| crystal | symmetry | system | theory | remark | result | observed |
|---|---|---|---|---|---|---|
| Li2CdSiSe4 | I-4 | -1.6% uniaxial strain along [100] | hybrid DFT (HSE06) | - | lowest optical phonon at the zone centre (negative if imaginary) 60.42 cm⁻¹ | - |
| Mn2Fe2PdPt | P2/m, monoclinic | - | PBEsol+DMFT | not the ground state | calculated band gap 0.0 eV | - |
| Ru5Al | P-62m, hexagonal | on the lattice of Cu5Al | DFT (r2SCAN) | - | mean distance to the nearest neighbour 2.543 Å; mean distance from the Ru site to its 12 nearest neighbours 2.560 Å | - |
| bismuth orthoniobate | Pbcn, orthorhombic | - | PBEsol+U | - | electron effective mass 1.23 electron masses | - |
| magnesite (magnesium carbonate) | R-3c, rhombohedral | +1.5% biaxial strain in the (0001) plane | GLLB-SC | - | hole mass (harmonic mean over directions) 3.430 m_e | - |
| B4N3As | P3m1, trigonal | +2.4% biaxial strain in the (0001) plane, other dimensions held | hybrid DFT (HSE06) | - | calculated band gap 0.0 eV | - |
| Zr2ZnGa3 | R-3m | - | rev-vdW-DF2 | - | formation energy -0.5 eV per atom | - |
| LiSrIrH6 | F-43m, cubic | - | DFT (PBEsol) | - | electron effective mass 0.50 electron masses | - |
| Ta2MoN3 | R32, rhombohedral | - | PBEsol+DMFT | - | largest lasting moment of a d shell in the paramagnet 0.092 μB; largest instantaneous moment of a d shell 1.656 μB; mass enhancement of the quasiparticles 1.058 | - |
| BaZrAs2O8 | C2/m, monoclinic | on the lattice of BaTiAs2O8 | hybrid DFT (HSE06) | - | mean distance to the nearest neighbour 1.785 Å; mean distance from the Zr site to its 6 nearest neighbours 2.061 Å | - |
| Ni5Al | Cmmm, orthorhombic | -1.5% uniaxial strain along [001] | DFT (r2SCAN) | - | magnetic moment 0.4 μB per atom | - |
| GaAl2N3 | Imm2, orthorhombic | +2% biaxial strain in the (001) plane, other dimensions held | hybrid DFT (HSE06) | - | calculated band gap 4.3 eV | GaAl2N3 (alloy, P63mc): band gap = 4.87 eV (film, optical transmittance and reflectance) |
| Ba2SrB2O6 | R-3m, rhombohedral | - | DFT (r2SCAN) | - | density 4.823 g/cm³; mean distance to the nearest neighbour 1.748 Å; lattice constant a 5.522 Å; lattice constant c 18.77 Å; mean distance from the Sr site to its 6 nearest neighbours 2.467 Å | - |
| K4Cu4Se3S | Imm2, orthorhombic | - | r²SCAN0 | - | calculated band gap 2.2 eV | - |
| MgLi2TiSe4 | I-4, tetragonal | - | DFT (r2SCAN) | - | formation energy -1.3 eV per atom | - |
| bismuth oxyselenide | I4/mmm, tetragonal | +1.5% uniaxial strain along [001] | hybrid DFT (HSE06) | - | calculated smallest direct gap 2.279 eV | - |
| Mn3Pt | Pm-3m, cubic | +3% biaxial strain in the (110) plane, other dimensions held | hybrid DFT (HSE06) | - | calculated band gap 0.0 eV | unstrained Mn3Pt (cubic L1_2, Pm-3m): band gap = 0 eV (metallic, no gap) |
| WMoTaC3 | P-6, hexagonal | - | RPA@r²SCAN | - | formation energy -0.2 eV per atom | - |
| LiAs3O8 | C2/m, monoclinic | - | DFT (PBEsol) | doubtful | hole mass (harmonic mean over directions) 2.600 m_e | - |
| HfSn4S3Se7 | P3m1, trigonal | - | PET-OMat-S+D3(BJ) (machine-learned potential) | - | shear modulus (Hill average) 19.98 GPa; Young's modulus (Hill average) 50.21 GPa; elastic constant C11 110.3 GPa; elastic constant C12 31.58 GPa; elastic constant C13 15.70 GPa; elastic constant C33 29.85 GPa | - |
| MgInGa4S8 | F-43m | -1% uniaxial strain along [111] | DFT (r2SCAN) | - | density of states within about 0.4 eV of the Fermi level 0.180 states/eV per atom; energy relative to the unstrained cell 0.607 meV/atom; uniaxial stress, positive in tension -0.989 GPa | - |
| Sc2N | R-3m, rhombohedral | - | HSE06+D3(BJ) | - | elastic constant C33 247.8 GPa; elastic constant C44 27.10 GPa; Poisson's ratio (Hill average) 0.301; longitudinal speed of sound in a polycrystal 7.164 km/s; transverse speed of sound in a polycrystal 3.819 km/s; elastic Debye temperature 512.3 K | - |
| ZnHg3S4 | R3m, rhombohedral | - | DFT (r2SCAN) | doubtful: the gap is so narrow that the bands may be inverted | hole mass (harmonic mean over directions) 0.087 m_e | - |
| cesium hexabromotungstate(V) | R-3m, rhombohedral | +1.5% biaxial strain in the (0001) plane | DFT (PBEsol) | - | volume 34 Å³ per atom | - |
| 1T-NbTe2 | P-3m1 | - | r²SCAN+D3(BJ) | - | lattice constant a 3.688 Å; lattice constant c 6.851 Å; density 7.162 g/cm³; mean distance to the nearest neighbour 2.796 Å; shortest distance from Te to its first shell of neighbours 2.796 Å; longest distance from Te to its first shell of neighbours 2.796 Å | NbTe2 (C2/m): density = 7.6 g/cm³; NbTe2 (P-3m1): a = 3.66 Å (nanostructure) |
| CsKHfF6 | P312 | - | rev-vdW-DF2 | - | calculated smallest direct gap 6.602 eV | - |
| Sr2IrZn | Amm2 | - | hybrid DFT (HSE06) | doubtful: it includes the strain energy of another functional's geometry | formation energy -0.2 eV per atom | - |
| seleninyl difluoride | P1, triclinic | - | B3LYP | - | calculated band gap 5.3 eV | - |
| Fe2CoGe | P4/mmm, tetragonal | -0.5% biaxial strain in the (100) plane | DFT (r2SCAN) | - | lowest optical phonon at the zone centre (negative if imaginary) 164.3 cm⁻¹ | - |
| CdSnZn2Te4 | I-4, tetragonal | -1.5% uniaxial strain along [001] | PET-OMat-S (machine-learned potential) | without LO-TO splitting | highest zone-center phonon 161 cm⁻¹ | - |
| SrAlSiP3 | P2_1, monoclinic | - | PET-OMAD-S (machine-learned potential) | - | shear modulus (Hill average) 20.66 GPa; Young's modulus (Hill average) 56.01 GPa; highest zone-centre vibration of the computed cell 488.3 cm⁻¹; Poisson's ratio (Hill average) 0.355; longitudinal speed of sound in a polycrystal 5.706 km/s; transverse speed of sound in a polycrystal 2.703 km/s | - |
| scheelite-type SrMoO4 | I41/a | +4.5% biaxial strain in the (100) plane, other dimensions held | DFT (PBEsol) | - | energy relative to the unstrained cell 25.24 meV/atom; mean in-plane stress, positive in tension 5.591 GPa | - |